Calculated properties

In2GaAlO6 in R3, +2.4% uniaxial strain along [1-100], other dimensions held by MACE-MPA-0 (machine-learned potential) -> strain energy per atom 6.040 meV per atom, uniaxial normal stress (compression negative) 7.140 GPa
BN in P-6m2, No. 187, +4.5% (0001) biaxial strain by r2SCAN+rVV10 -> lattice constant a 2.615 Å, lattice parameter c 6.457 Å, ρ_calc 2.156 g/cc, average nearest-neighbor distance 1.510 Å, shortest N–X distance (X in the first shell) 1.510 Å, longest N bond length in the first coordination shell 1.510 Å; vs observed: unstrained BN (cubic, F-43m): density = 3.48 g/cm³ (theoretical full density); unstrained BN (α-BN, graphite type, P-6m2): a = 2.504, c = 6.674 Å
Re2SSe3 in P3m1 by GGA-PBEsol -> average DOS within approximately ±0.2 eV of the Fermi level 0.718 states/eV per atom
SrPbNb2O6 in P4/mmm by MACE-MPA-0 (machine-learned potential) -> average volume per atom 14 A^3/atom
Sn8AuPd in C222, No. 21 by GGA-PBEsol -> average DOS within approximately ±0.2 eV of the Fermi level 0.381 states/eV per atom
MgZn7S8 in P3m1, +1% biaxial strain in the (0001) plane by MACE-MPA-0 (machine-learned potential) -> average volume per atom 21 A^3/atom
PtNa2C2 in P-3m1, No. 164 by TPSS -> calculated minimum vertical band gap 0.372 eV
ZrCeBa2O6 in P4/mmm, No. 123 by r²SCAN -> calculated minimum vertical band gap 2.729 eV
YNbO4 in Cmmm by GW (G0W0@PBE) -> calculated minimum vertical band gap 3.914 eV; vs observed: YNbO4 (monoclinic fergusonite, C2/c): band gap = 4.56 eV (powder, 300 K, diffuse reflectance)
B11 TiAg in P4/nmm, +0.75% uniaxial strain along [100] by LDA -> average volume per atom 16 A^3/atom; vs observed: unstrained TiAg (P4/mmm): volume = 17.17 Å³/atom (diffraction)
ordered Ga0.5Al0.5As0.5Sb0.5 in P3m1, No. 156 by PBE+D3 (remark: doubtful: the gap is so narrow that the bands may be inverted) -> orientationally averaged effective hole mass (harmonic average) 0.109 mₑ
ordered Ba0.5Sr0.5RuO3 in Amm2, No. 38, sheared by +4.5% between the [001] and [010] axes by SevenNet-0 (machine-learned potential) -> strain energy per atom 4.050 meV per atom, shear component of the stress tensor 2.188 GPa
ordered In0.5Ga0.5P0.5Sb0.5 in Ima2, No. 46 by PET-OMAD-S (machine-learned potential) -> average volume per atom 27 A^3/atom
SnTiCu in P63mc, No. 186 by r²SCAN (remark: doubtful) -> average DOS within approximately ±0.2 eV of the Fermi level 0.474 states/eV per atom
W2MoSi6 in C2/m, +1% biaxial strain in the (010) plane by r²SCAN (remark: without LO-TO splitting) -> top zone-centre optical mode 437 1/cm
CdCl2, sheet by WC (remark: doubtful) -> orientationally averaged effective hole mass (harmonic average) 1.070 mₑ
Al4PN3 in P-43m by GGA-PBEsol (remark: doubtful) -> Vickers hardness (empirical model) 11.98 GPa, longitudinal sound velocity vl (polycrystalline) 9.375 km/s, transverse acoustic velocity vT in polycrystalline form 5.162 km/s, elastic Debye temperature θD 735.8 K
ordered Mg0.5Zn0.5O in Pmma, No. 51, +2% (100) biaxial strain by MACE-MPA-0+D3(BJ) (machine-learned potential) -> strain energy per atom 6.833 meV per atom, mean biaxial stress (tension positive) 4.529 GPa
ReCrCa2O6 in Fm-3m, No. 225 by LDA (VWN) (remark: doubtful) -> average DOS within approximately ±0.2 eV of the Fermi level 0.225 states/eV per atom, spin polarisation in the vicinity of the Fermi level -93.63 %, maximum local spin moment 1.944 Bohr magnetons
W3NbS4Te4 in P3m1, +2.4% biaxial strain in the (0001) plane by PBE+D3(BJ) -> strain energy per atom 14.14 meV per atom, mean biaxial stress (tension positive) 4.576 GPa
ZrTaNb4N6 in C2/m, +2% biaxial strain in the (100) plane by PET-OMat-S (machine-learned potential) -> average volume per atom 11 A^3/atom
ordered Sn0.5Si0.5O2 in Cc, No. 9 by GGA-PBEsol (remark: doubtful: it includes the strain energy of another functional's geometry) -> ΔEf -2.0 eV per atom
ordered MgSe0.25Te0.75 in P3m1, No. 156 by GGA-PBE -> average volume per atom 32 A^3/atom
WMo3Se2Te6 in P3m1, +4.5% biaxial strain in the (0001) plane by rev-vdW-DF2 -> strain perpendicular to the (0001) plane -2.376 %
SiO2 in C2, No. 5 by HSE06@PBE -> calculated minimum vertical band gap 7.559 eV; vs observed: SiO2 (P42/mnm): optical gap = 8.75 eV (single crystal, 290 K, optical absorption threshold)
AlGa5As5Sb in P3m1, No. 156 by GGA-PBEsol -> K0 65 GPa
Zn3InAlO6 in R3m, -1% uniaxial strain along [0001] by r²SCAN -> average volume per atom 11 A^3/atom
ordered Ba0.5Sr0.5HfO3 in Fm-3m, No. 225 by MACE-MPA-0 (machine-learned potential) (remark: without LO-TO splitting) -> top zone-centre optical mode 794 1/cm
PtZrS4 in P2/c, No. 13, at 4 GPa by PET-OMAD-S+D3(BJ) (machine-learned potential) -> average volume per atom 17 A^3/atom
rhombohedral NbNaO3 in R3c, No. 161, -1.5% uniaxial deformation along [0001] by HSE06@PBE -> calculated minimum vertical band gap 4.648 eV; vs observed: unstrained NbNaO3 (Pbcm): smallest direct gap = 4.45 eV (295 K, spectroscopic ellipsometry)
BiLi3Te3 in R3c, No. 161 by LDA -> calculated minimum vertical band gap 1.723 eV
ordered Mg0.25Zn0.75O in Pmm2, No. 25, -0.8% uniaxial deformation along [100] by GGA-PBEsol (remark: doubtful) -> orientationally averaged effective hole mass (harmonic average) 0.598 mₑ